Task: estimate the DFT (r2SCAN) result for ordered Mg0.75Cd0.25Te (space group P-43m) (-0.5% uniaxial strain along [111]).
Answer: calculated electronic band gap 2.38 eV
In the lab, Mg0.75Cd0.25Te (alloy, F-43m) shows a band gap of 2.8 eV (film).

Task: estimate the hybrid DFT (HSE06) result for Hf4AuGeN2 (space group P-6m2).
Answer: calculated electronic band gap 0.00 eV

Q: What does DFT-LDA give for NbSn2PtS8 (niobium tin platinum sulfide) (space group P2/m)?
A: The calculated electronic band gap is 0.00 eV.

Q: What does hybrid DFT (HSE06) give for ScInN (scandium indium nitride) (space group R-3m)?
A: The calculated electronic band gap is 0.00 eV.

Q: What does AM05 give for Ta5Pt (space group Cmmm)?
A: The calculated electronic band gap is 0.00 eV.

Task: estimate the DFT (PBEsol) result for NaTaO3 (space group R3c).
Answer: calculated electronic band gap 2.80 eV
Measurements on NaTaO3 (perovskite, Pnma) find a band gap of 4.0 eV (approximate).

Task: estimate the vdW-DF-C09 result for intermetallic SrLaIr (space group P3m1).
Answer: calculated electronic band gap 0.00 eV

Task: estimate the vdW-DF3-opt1 result for BiSI (space group P3m1).
Answer: calculated electronic band gap 1.76 eV
Experiment gives BiSI (Pnma) a band gap of 1.59 eV.

Task: estimate the PBEsol+SOC result for VNi5 (space group P-62m).
Answer: calculated electronic band gap 0.00 eV

Task: estimate the PBEsol+SOC result for AcRhH6 (actinium rhodium hydride) (space group R-3m) (-1% biaxial strain in the (0001) plane).
Answer: calculated electronic band gap 1.99 eV

Q: What does mBEEF give for K4SeTe (space group R-3m)?
A: The calculated electronic band gap is 2.72 eV.

Task: estimate the DFT-LDA result for Al3PAs2 (space group P3m1).
Answer: calculated electronic band gap 1.24 eV